We ran GGA-PBEsol on tetragonal rutile vanadium dioxide and found that its cell parameter a is 4.539 Å, its c-axis length is 2.804 Å, its density is 4.768 g/cm³ and its mean nearest-neighbour distance is 1.905 Å. As measured, it has a = 4.517, c = 2.872 Å (diffraction) and a density of 4.65 g/cm³ (C4 (rutile type)).
We ran GGA-PBE on HgPtP (P4/nmm) (at 1.5 GPa) and found that its cell parameter a is 3.765 Å, its c-axis length is 7.695 Å, its density is 12.99 g/cm³, its mean nearest-neighbour distance is 2.430 Å and its avg. 1NN shell distance (P site) is 2.315 Å.
When MnSbO3 (R3m) (biaxially strained by -1% in the (0001) plane) is calculated with GGA-PBEsol, the cell parameter a is 5.489 Å, the c-axis length is 7.095 Å, the density is 6.046 g/cm³, the mean nearest-neighbour distance is 1.962 Å, the distance from antimony to the closest atom in its first coordination shell is 2.077 Å and the distance from antimony to the furthest atom in its first coordination sphere is 2.077 Å.
We ran GGA-PBEsol on MnBiS2Cl (C2/m) (+1% biaxial strain in the (001) plane) and found that its cell parameter a is 12.37 Å, its lattice parameter b is 3.873 Å, its c-axis length is 9.111 Å, its density is 5.529 g/cm³, its mean nearest-neighbour distance is 2.544 Å and its distance from bismuth to the closest atom in its first coordination shell is 2.629 Å.
When PbSnO2 (P4mm) (biaxially strained by +2.4% in the (001) plane) is calculated with rev-vdW-DF2, the cell parameter a is 4.015 Å, the c-axis length is 4.799 Å, the density is 7.683 g/cm³, the mean nearest-neighbour distance is 2.283 Å, the distance from lead to the closest atom in its first coordination shell is 2.379 Å and the distance from lead to the furthest atom in its first coordination sphere is 2.379 Å.
When LiFe6Ge3Si (R3m) is calculated with GGA-PBE, the cell parameter a is 4.993 Å, the c-axis length is 19.34 Å, the density is 7.015 g/cm³, the mean nearest-neighbour distance is 2.442 Å, the distance from lithium to the closest atom in its first coordination shell is 2.467 Å and the distance from lithium to the furthest atom in its first coordination sphere is 2.470 Å.
We ran PBE+U on NaFeHf2F11 (C2/m) and found that its cell parameter a is 9.188 Å, its lattice parameter b is 6.847 Å, its c-axis length is 7.815 Å and its conventional unit cell angle β is 115.9 degrees.
We ran PBE+U on BiCoO2F2 (C2/c) and found that its cell parameter a is 11.46 Å, its lattice parameter b is 5.226 Å, its c-axis length is 5.645 Å and its conventional unit cell angle β is 107.1 degrees.